r2SCAN predicts that the holmium tantalum niobium carbide Ho<sub>2</sub>TaNbC<sub>4</sub> (Imma, No. 74) has a crystallographic density D<sub>x</sub> of 10.38 g/cm^3, an energy above the lowest-energy combination of other phases of 2 meV/atom and a DOS at the Fermi level of 0.15 per eV per atom.

PBE gives the tungsten molybdenum boride WMoB<sub>2</sub> (Amm2, No. 38) a net magnetization of 0.00 Bohr magnetons per atom.

r2SCAN, from the optical spectrum predicts that intermetallic NaLi<sub>5</sub>Sn<sub>2</sub> (P4/mmm, No. 123) has a ħω_p (Drude) of 5.16 eV.

the Bethe-Salpeter equation (on r2SCAN's bands) predicts that F<sub>7</sub>Hg<sub>2</sub>Sb (C2/m, No. 12) has a BSE binding energy of the lowest singlet exciton of 0.894 eV, a splitting between the lowest singlet and the lowest bright exciton of 0.000 meV, an E(first non-dark singlet) − E(S<sub>1</sub>) of 0.000 meV, a total oscillator strength f<sub>tot</sub> of the first bright exciton of 2.69 per nm³, an oscillator strength of the first bright exciton along its strongest polarization direction of 8.1 per nm³ and a singlet–triplet exchange splitting of the lowest exciton of 855.1 meV.

r2SCAN gives the sodium platinum boride NaPtB (Pbam, No. 55) (wavelength: 413, thickness: 10) a CIELAB chroma C*<sub>ab</sub> of 21, a solar absorptivity of a planar surface of 59 %, a visible light transmittance of a film 10 nm thick of 79 %, an energy width of the hyperbolic regime of 0.21 eV and a polarised reflectance contrast ΔR at 413 nm of 27 points.

r2SCAN gives the silver scandium sulfide AgScS<sub>2</sub> (I4<sub>1</sub>md, No. 109) a crystallographic density D<sub>x</sub> of 4.58 g/cm^3, an energy above the lowest-energy combination of other phases of 47 meV/atom and an E<sub>coh</sub> per atom of 4.58 eV/atom.

PBEsol, for the best-conducting or the mean polarisation gives intermetallic CaPdZn<sub>4</sub> (P-6m2, No. 187) (wavelength: 532, thickness: 10) an E<sub>pl</sub> of the lowest plasmon mode (best-conducting or average polarization) of 11.19 eV.

r2SCAN predicts that Nb2Os (I4/mmm) has a crystallographic density D<sub>x</sub> of 12.49 g/cm^3, an energy above the lowest-energy combination of other phases of 71 meV/atom, an E<sub>coh</sub> per atom of 7.23 eV/atom and a DOS at the Fermi level of 0.61 per eV per atom.

r2SCAN+D4 predicts that I-gold monobromide has a highest hole effective mass in any crystal direction of 2.69 mₑ, a DOS effective mass m<sub>d</sub>* for holes of 1.20 mₑ, a VB1–VB2 splitting at the VBM of 0.56 eV and a minimum energy spacing between the highest and second-highest valence bands near the band edge of 0.47 eV.

PET-MAD, harmonic (on a structure that the potential relaxed and DFT didn't) gives strontium carbonate (SrCO<sub>3</sub>) (R3m, No. 160) a minimum optical mode frequency at Γ from a machine-learning force field (MLFF, imaginary modes negative) of 132 cm^-1, a ML-potential frequency of the top Gamma-point phonon excluding the LO shift of 1411 cm^-1, a lowest cell-doubling zone-boundary phonon frequency (MLIP, imaginary modes shown as negative) of 78 cm^-1, a MLIP minimum phonon frequency ω<sub>min</sub> (negative if imaginary, otherwise 0) of 0 cm^-1, a phonon ω<sub>max</sub> (MLIP) of 1510 cm^-1 and a mean phonon frequency ⟨ω⟩ (MLIP) of 512 cm^-1. Experiment gives SrCO3 (Pnma) a highest zone-centre phonon of 1546 cm⁻¹ (298 K, Raman spectroscopy).

r2SCAN, of the electrons alone, at long wavelengths predicts that the cesium nickel sulfide Cs<sub>2</sub>Ni<sub>3</sub>S<sub>4</sub> (Fmmm, No. 69) has a real part of the refractive index of 2.470 and a double refraction of 0.686.

r2SCAN gives the potassium cobalt oxide KCoO<sub>2</sub> (P6<sub>3</sub>/mmc, No. 194) a net magnetization of 0.00 Bohr magnetons per atom.